Cs2PbCl6 (Fm-3m): theory against experiment

Volume
- calculated, PET-MAD-S 1.6+D3(BJ) (machine-learned potential): 31.3 Å³/atom
- calculated, r²SCAN+rVV10: 30.92 Å³/atom
- calculated, DFT-PBEsol: 31.42 Å³/atom
- expt.: 31.38 Å³/atom (diffraction)
- expt.: 31.39 Å³/atom (diffraction)
- expt.: 31.57 Å³/atom (diffraction)

Lattice constant a
- calculated, DFT-PBEsol: 10.42 Å
- expt.: 10.44 Å (K2PtCl6 type (J1_1))
- expt.: 10.42 Å (K2PtCl6 type)
- expt.: 10.415 Å (experimental value quoted from earlier work)